Simulation summary

[DFT (r2SCAN)] ZnPt4Nb5 [P4/mmm, no. 123]: mean atomic volume = 16.1 Å³ per atom
[DFT (r2SCAN)] GaPtSb [F-43m, no. 216]: mean atomic volume = 20.4 Å³ per atom
[DFT (r2SCAN)] PdNi4Zr [F-43m, no. 216]: mean atomic volume = 12.7 Å³ per atom
[DFT (r2SCAN)] Ni6HfSi4 [P-6m2, no. 187]: mean atomic volume = 11.9 Å³ per atom
[r2SCAN+rVV10] SrSb2S4 [Cmcm, no. 63]: mean atomic volume = 24.5 Å³ per atom
[DFT (r2SCAN)] VNa6F12 [P-1, no. 2]: mean atomic volume = 13.4 Å³ per atom
[r2SCAN+U] VHfF6 [C2/m, no. 12]: mean atomic volume = 16.5 Å³ per atom; vs observed: VHfF6 (Fm-3m): volume 16.25 Å³/atom (diffraction)
[DFT (r2SCAN)] LiSrMgAu2 [I-4m2]: mean atomic volume = 22.7 Å³ per atom
[DFT (r2SCAN)] RhMn2Cr [P4/mmm, no. 123]: mean atomic volume = 14.1 Å³ per atom
[r2SCAN+U+rVV10] CrHg2F8 [C2/m, no. 12]: mean atomic volume = 13.9 Å³ per atom
[DFT (r2SCAN)] Sn4Rh5Ba2 [Fmmm, no. 69]: mean atomic volume = 23.0 Å³ per atom
[r2SCAN+U+rVV10] TiSrCsBr6 [P1, no. 1]: mean atomic volume = 32.8 Å³ per atom
[DFT (r2SCAN)] AgLa2 [I4/mcm, no. 140]: mean atomic volume = 30.7 Å³ per atom
[r2SCAN+rVV10] SnK2I4 [Cmmm, no. 65]: mean atomic volume = 46.6 Å³ per atom
[DFT (r2SCAN)] Ni4HfSc2Ge4 [Immm, no. 71]: mean atomic volume = 14.8 Å³ per atom
[r2SCAN+rVV10] NpPb2Li2O6 [P-3, no. 147]: mean atomic volume = 15.8 Å³ per atom